Calculated properties

1. ZrS2 [R-3m, #166], at 0.5 GPa: PBEsol on HSE06 bands with spin–orbit coupling electron mobility at 300 K (mean over directions) 57.23 cm²/(V s), electron mobility at 300 K (in the basal plane) 65.15 cm²/(V s), electron mobility at 300 K (along c) 41.40 cm²/(V s), hole mobility at 300 K (mean over directions) 25.20 cm²/(V s), hole mobility at 300 K (in the basal plane) 11.71 cm²/(V s), hole mobility at 300 K (along c) 52.18 cm²/(V s); vs measured: ZrS2 (C6 (CdI2 type), P-3m1): electron mobility 4.3 cm²/(V s) (single crystal, 1.1e+18 carriers per cm³, in the basal plane, 298 K, Hall mobility, n-type)
2. ordered Sc0.5Ga0.5N [R-3m, #166], at 7.5 GPa: PBEsol on HSE06 bands with spin–orbit coupling (remark: doubtful) electron mobility at 300 K (mean over directions) 306.0 cm²/(V s), electron mobility at 300 K (in the basal plane) 299.4 cm²/(V s), electron mobility at 300 K (along c) 319.1 cm²/(V s), hole mobility at 300 K (mean over directions) 124.7 cm²/(V s), hole mobility at 300 K (in the basal plane) 53.97 cm²/(V s), hole mobility at 300 K (along c) 266.1 cm²/(V s)
3. Ba2AgSb [R3m]: PBEsol on HSE06 bands with spin–orbit coupling electron mobility at 300 K (mean over directions) 96.77 cm²/(V s), electron mobility at 300 K (in the basal plane) 98.67 cm²/(V s), electron mobility at 300 K (along c) 92.97 cm²/(V s)
4. pseudocubic Si3P4 [P-43m, #215], +1.5% biaxial strain in the (110) plane: PBEsol on HSE06 bands with spin–orbit coupling (remark: doubtful) electron mobility at 300 K (mean over directions) 257.2 cm²/(V s), electron mobility at 300 K (in the strained plane, on average) 289.4 cm²/(V s)
5. cubic perovskite SrSiO3, +3% uniaxial strain along [110]: PBEsol on HSE06 bands with spin–orbit coupling electron mobility at 300 K (mean over directions) 283.2 cm²/(V s), electron mobility at 300 K (along the stress) 301.6 cm²/(V s), electron mobility at 300 K (across the stress, on average) 274.1 cm²/(V s)
6. GaAlN2 [P4/nmm], +0.8% biaxial strain in the (001) plane: PBEsol on HSE06 bands with spin–orbit coupling electron mobility at 300 K (mean over directions) 628.2 cm²/(V s), electron mobility at 300 K (in the strained plane, on average) 776.9 cm²/(V s), electron mobility at 300 K (normal to the strained plane) 330.9 cm²/(V s), hole mobility at 300 K (mean over directions) 124.1 cm²/(V s), hole mobility at 300 K (in the strained plane, on average) 116.8 cm²/(V s), hole mobility at 300 K (normal to the strained plane) 138.6 cm²/(V s); vs measured: Al0.5Ga0.5N (alloy, P63mc): electron mobility 33.6 cm²/(V s) (film, doped, 1.4e+18 carriers per cm³, 295 K, Hall mobility, van der Pauw Hall effect); Al0.5Ga0.5N (alloy, wurtzite, P63mc): hole mobility 2.7 cm²/(V s) (film, 2.2e+17 carriers per cm³, p-type, Mg-doped, on AlN/sapphire template)
7. Sc2GaN3 [P-3m1, #164]: PBEsol on HSE06 bands with spin–orbit coupling electron mobility at 300 K (mean over directions) 375.2 cm²/(V s), electron mobility at 300 K (in the basal plane) 383.5 cm²/(V s), electron mobility at 300 K (along c) 358.8 cm²/(V s), electron mobility at 300 K (in the strained plane, on average) 383.5 cm²/(V s), electron mobility at 300 K (normal to the strained plane) 358.8 cm²/(V s), hole mobility at 300 K (mean over directions) 204.6 cm²/(V s)
8. AlBP2 [P3m1, #156], at 2.5 GPa: PBEsol on HSE06 bands with spin–orbit coupling electron mobility at 300 K (mean over directions) 691.4 cm²/(V s), electron mobility at 300 K (in the basal plane) 622.1 cm²/(V s), electron mobility at 300 K (along c) 830.1 cm²/(V s), hole mobility at 300 K (mean over directions) 323.4 cm²/(V s), hole mobility at 300 K (in the basal plane) 391.9 cm²/(V s), hole mobility at 300 K (along c) 186.4 cm²/(V s)
9. GaAl2N3 [I4/mmm, #139]: PBEsol on HSE06 bands with spin–orbit coupling electron mobility at 300 K (mean over directions) 319.4 cm²/(V s), electron mobility at 300 K (in the basal plane) 348.4 cm²/(V s), electron mobility at 300 K (along c) 261.4 cm²/(V s), electron mobility at 300 K (in the strained plane, on average) 348.4 cm²/(V s), electron mobility at 300 K (normal to the strained plane) 261.4 cm²/(V s), hole mobility at 300 K (mean over directions) 142.1 cm²/(V s)
10. ordered Ge0.125Si0.875 [P-4m2, #115]: PBEsol on HSE06 bands with spin–orbit coupling electron mobility at 300 K (mean over directions) 853.0 cm²/(V s), electron mobility at 300 K (in the basal plane) 958.2 cm²/(V s), electron mobility at 300 K (along c) 642.6 cm²/(V s), electron mobility at 300 K (along the stress) 642.6 cm²/(V s), electron mobility at 300 K (across the stress, on average) 958.2 cm²/(V s), hole mobility at 300 K (mean over directions) 763.3 cm²/(V s)
11. ScAuO2 [R-3m], +3% biaxial strain in the (0001) plane: PBEsol on HSE06 bands with spin–orbit coupling electron mobility at 300 K (mean over directions) 117.8 cm²/(V s), electron mobility at 300 K (in the strained plane, on average) 142.5 cm²/(V s), electron mobility at 300 K (normal to the strained plane) 68.28 cm²/(V s), hole mobility at 300 K (mean over directions) 42.14 cm²/(V s), hole mobility at 300 K (in the strained plane, on average) 54.90 cm²/(V s), hole mobility at 300 K (normal to the strained plane) 16.62 cm²/(V s)
12. LiSr2AsO [P4/mmm]: PBEsol on HSE06 bands with spin–orbit coupling electron mobility at 300 K (mean over directions) 138.5 cm²/(V s), electron mobility at 300 K (in the basal plane) 136.9 cm²/(V s), electron mobility at 300 K (along c) 141.7 cm²/(V s), hole mobility at 300 K (mean over directions) 126.6 cm²/(V s), hole mobility at 300 K (in the basal plane) 59.68 cm²/(V s), hole mobility at 300 K (along c) 260.5 cm²/(V s)
13. ordered Ga0.25Al0.75N [P-43m, #215]: PBEsol on HSE06 bands with spin–orbit coupling electron mobility at 300 K (mean over directions) 473.7 cm²/(V s), hole mobility at 300 K (mean over directions) 30.99 cm²/(V s); vs measured: Ga0.25Al0.75N (alloy, P63mc): electron mobility 21.1 cm²/(V s) (film, 9.5e+18 carriers per cm³, n-type, Si-doped)
14. Ba2AuSb [Fm-3m, #225]: PBEsol on HSE06 bands with spin–orbit coupling electron mobility at 300 K (mean over directions) 335.6 cm²/(V s), hole mobility at 300 K (mean over directions) 132.7 cm²/(V s)
15. rock salt CdS: PBEsol on HSE06 bands with spin–orbit coupling (remark: doubtful) electron mobility at 300 K (mean over directions) 194.8 cm²/(V s), electron mobility at 300 K (along the stress) 194.8 cm²/(V s), electron mobility at 300 K (across the stress, on average) 194.8 cm²/(V s); vs measured: CdS (wurtzite, P63mc): electron mobility 340 cm²/(V s)
16. ordered Sc0.25Al0.75N [Amm2, #38], at 2 GPa: PBEsol on HSE06 bands with spin–orbit coupling electron mobility at 300 K (mean over directions) 363.3 cm²/(V s)